With PET-MAD-S 1.6 (machine-learned potential), we obtain for ordered Sn0.125Ge0.125Si0.75 in R3m, no. 160 a volume of 22 Å^3/atom. With SCAN+rVV10, we obtain for AlBN2 in P3m1 a volume of 8 Å^3/atom. With PET-OMAD-S (machine-learned potential), we obtain for CuLiO in I4/mmm, no. 139 a volume of 11 Å^3/atom. Experiment gives it a volume of 11.50 Å³/atom (diffraction). With HISS+SOC, we obtain for CsSiS3 in P-1 (remark: doubtful: the cell's symmetry or starting geometry may have kept it from a lower structure) a volume of 28 Å^3/atom.